Computed values

We ran r²SCAN+U+rVV10 on CrFeBr4 [Fdd2] and found that its average volume per atom is 26 Å³ per atom.
When CuAgLaBaO4 [P4mm] is calculated with r2SCAN meta-GGA, the average volume per atom is 16 Å³ per atom.
When Be4MgTeSe4 [P2_1] is calculated with HSEsol, the average volume per atom is 19 Å³ per atom.
We ran DFT (PBE) on NaAlSn2 [C2221] and found that its average volume per atom is 28 Å³ per atom.
When NiMgCs2Cl6 [P-3m1] is calculated with r²SCAN+rVV10, the average volume per atom is 26 Å³ per atom.
When ReNpUB6 [Pbam] is calculated with r2SCAN meta-GGA, the average volume per atom is 11 Å³ per atom.
We ran r²SCAN+rVV10 on ordered VSe0.5S0.5 [P-6m2] and found that its average volume per atom is 17 Å³ per atom.
We ran r2SCAN meta-GGA on HfZnF6 [P312] and found that its average volume per atom is 13 Å³ per atom.
When Al2EuH8 [I-4] is calculated with r2SCAN meta-GGA, the average volume per atom is 13 Å³ per atom.
When ZnWO4 [P3121] is calculated with r2SCAN meta-GGA, the average volume per atom is 18 Å³ per atom. As measured, ZnWO4 (P2/c) has a volume of 11.03 Å³/atom (diffraction).
We ran r2SCAN meta-GGA on MnCs2F5 [P4/mmm] and found that its average volume per atom is 22 Å³ per atom.
When CrCs2P2 [P-1] is calculated with r²SCAN+rVV10, the average volume per atom is 32 Å³ per atom.
When GePN3 [P2_1] is calculated with r2SCAN meta-GGA, the average volume per atom is 12 Å³ per atom.
When FeO (iron(II) oxide) [R-3m] is calculated with r²SCAN+U, the average volume per atom is 12 Å³ per atom. When FeO (Fm-3m) is measured, the volume is 10.12 Å³/atom (298 K, diffraction).
When PCl4Br [P1] is calculated with r²SCAN+D4, the average volume per atom is 32 Å³ per atom.
We ran r2SCAN meta-GGA on WTaC2 [P6_3/mmc] and found that its average volume per atom is 11 Å³ per atom.
When Si2SeS3 [P2221] is calculated with r²SCANh, the average volume per atom is 23 Å³ per atom.
When half-Heusler PbAuLa is calculated with DFT (PBE), the average volume per atom is 30 Å³ per atom.
We ran r2SCAN meta-GGA on Pt5Sr4Ge3 [R3] and found that its average volume per atom is 25 Å³ per atom.
When NpNa5O6 [C2/m] is calculated with DFT (PBE), the average volume per atom is 13 Å³ per atom. As measured, NpNa5O6 (C2/m) has a volume of 13.07 Å³/atom (298 K, diffraction).
When cubic rubidium selenide is calculated with r2SCAN meta-GGA, the average volume per atom is 43 Å³ per atom. When it is measured, the volume is 42.97 Å³/atom (diffraction).
We ran r2SCAN meta-GGA on Cr2AlLiN4 [Pnnm] and found that its average volume per atom is 8 Å³ per atom.
We ran r2SCAN meta-GGA on Pd4Sc3Ge4 [Immm] and found that its average volume per atom is 17 Å³ per atom.
We ran rev-vdW-DF2 on RhTi2H2 [I4/mmm] and found that its average volume per atom is 10 Å³ per atom.
We ran r2SCAN meta-GGA on Au2KAs4 [I4/mmm] and found that its average volume per atom is 26 Å³ per atom.
When ScPtSi [P-6m2] is calculated with r2SCAN meta-GGA, the average volume per atom is 17 Å³ per atom.
We ran r²SCAN+U on VCuF8 [P-1] and found that its average volume per atom is 13 Å³ per atom.
We ran r²SCAN+rVV10 on VI3 (vanadium triiodide) [Fddd] and found that its average volume per atom is 35 Å³ per atom.
We ran r²SCAN+rVV10 on BaMo2O7 [I4/mmm] and found that its average volume per atom is 13 Å³ per atom.
When Rb2KFeF5 [Ima2] is calculated with r²SCAN+U, the average volume per atom is 18 Å³ per atom.
When Mn2Co3Na5O10 [C2/m] is calculated with r2SCAN meta-GGA, the average volume per atom is 10 Å³ per atom.
We ran DFT (PBE) on FeVMoO7 [P-1] and found that its average volume per atom is 15 Å³ per atom. When it is measured, the volume is 14.30 Å³/atom (153 K, diffraction).